Computed values

| formula | space group | system | functional | remark | result | experiment |
|---|---|---|---|---|---|---|
| SnSi5C6 | P3m1 | +2.4% uniaxial strain along [0001] | MACE-MPA-0+D3(BJ) (machine-learned potential) | - | mean atomic volume 11.4 Å3/atom | - |
| TiO2 | Fd-3m, cubic | - | HSEsol | - | calculated minimum direct band gap 4.824 eV | TiO2 (anatase, I41/amd): smallest direct gap = 3.98 eV (experiment quoted from earlier work) |
| cubic TiSrO3 | - | - | GGA-PBE | doubtful | hole effective mass (harmonic mean over directions) 1.121 m_0 | - |
| ordered PbS0.25Se0.5Te0.25 | C2/m, monoclinic | under uniaxial strain of +2% in the [010] direction, other dimensions fixed | GGA-PBEsol | doubtful: the gap is so narrow that the bands may be inverted | electron effective mass m* 0.12 m_0 | - |
| Bi2ZrMg | R-3m, rhombohedral | under uniaxial strain of +1% in the [0001] direction, other dimensions fixed | GGA-PBEsol | - | average nearest-neighbor distance 3.002 Å; shortest Mg nearest-neighbour distance 3.020 Å; longest center-to-vertex distance in the Mg coordination polyhedron 3.020 Å | - |
| ordered In0.2Ga0.4Al0.4As | I-4m2, tetragonal | ε_biax = +2% in the (001) plane | SevenNet-l3i5 (machine-learned potential) | - | E(ε) − E(0) 5.198 meV/atom; avg. in-plane stress (+ = tension) 1.659 GPa | - |
| Ga2InN3 | Cm, monoclinic | - | PET-MAD-S 1.6 (machine-learned potential) | - | mean atomic volume 12.7 Å3/atom | - |
| FeLiS2O8 | C2/m, monoclinic | ε_biax = -1.5% in the (100) plane | SevenNet-l3i5 (machine-learned potential) | - | E(ε) − E(0) 1.528 meV/atom; avg. in-plane stress (+ = tension) -1.398 GPa | - |
| Ge3SiO8 | R-3 | -3% biaxial strain in the (10-10) plane | r2SCAN+D3(BJ) | - | calculated electronic band gap 2.88 eV | - |
| Al2CdSe4 | Fd-3m, cubic | - | GGA-PBEsol | - | calculated electronic band gap 1.17 eV | Al2CdSe4 (I-4): band gap = 3.08 eV (13 K, optical energy gap) |
| CrBr2 | C2/m, monoclinic | pressurized to 1.5 GPa | LDA | not the ground state; doubtful: it relaxed to a cell whose proportions differ from the given one's by over 8% | net magnetization 1.33 Bohr magnetons per atom | - |
| WNbO4 | P-6m2, hexagonal | ε_biax = +0.5% in the (0001) plane | PBE+D3(BJ) | - | a-axis length 2.906 Å; cell parameter along the c axis 9.837 Å; density 7.865 g/cm^3; average nearest-neighbor distance 2.063 Å; shortest W nearest-neighbour distance 2.067 Å; longest center-to-vertex distance in the W coordination polyhedron 2.067 Å | - |
| InAlSb2 | Cm | - | WC | - | mean atomic volume 25.8 Å3/atom | - |
| CoPdGeSi | P4mm, tetragonal | - | SevenNet-l3i5 (machine-learned potential) | doubtful: it relaxed to a cell whose proportions differ from the given one's by over 8% | bulk modulus B 132 GPa | - |
| SnPb3Ca2Sb2 | P-4m2, tetragonal | - | GGA-PBE | - | mean atomic volume 29.2 Å3/atom | - |
| TeI2 | P42/mnm, tetragonal | - | r2SCAN+D3(BJ) | - | mean atomic volume 49.2 Å3/atom | - |
| AuCuAg | I4mm, tetragonal | pressurized to 16 GPa | WC | - | density of states within about 0.2 eV of the Fermi energy 0.284 states/eV per atom; Fermi velocity averaged over the Fermi surface 10.69 10⁵ m/s | - |
| Si2GeSn | R3m | -2.4% biaxial strain in the (0001) plane | GGA-PBEsol | - | calculated electronic band gap 0.00 eV | - |
| PbSe | Cmcm, orthorhombic | +2.4% [100] uniaxial strain | GFN1-xTB (tight binding) | doubtful: it relaxed to a cell whose proportions differ from the given one's by over 8% | E(ε) − E(0) 2.910 meV/atom; uniaxial stress (+ tensile, − compressive) 1.548 GPa | - |
| ordered PbZr0.5Ti0.5O3 | P4mm, tetragonal | +2% [100] uniaxial strain | GGA-PBE | - | mean atomic volume 14.2 Å3/atom | - |
| SnSi2Ge3 | P3m1 | +1% biaxial strain in the (0001) plane, other dimensions held | r²SCAN | - | E(ε) − E(0) 2.386 meV/atom; avg. in-plane stress (+ = tension) 1.718 GPa | - |
| LiInO | C2/m, monoclinic | pressurized to 8 GPa | PET-OMat-S (machine-learned potential) | - | mean atomic volume 14.8 Å3/atom | - |
| Ga3SbAs2 | P3m1, trigonal | - | PET-OMAD-S (machine-learned potential) | - | wavenumber of the lowest-lying optical phonon at the Brillouin zone centre (negative if imaginary) 46.78 1/cm | - |
| Hf6C5N | P-3m1, trigonal | - | vdW-DF-cx | doubtful: it includes the strain energy of another functional's geometry | enthalpy of formation -1.30 eV/atom | - |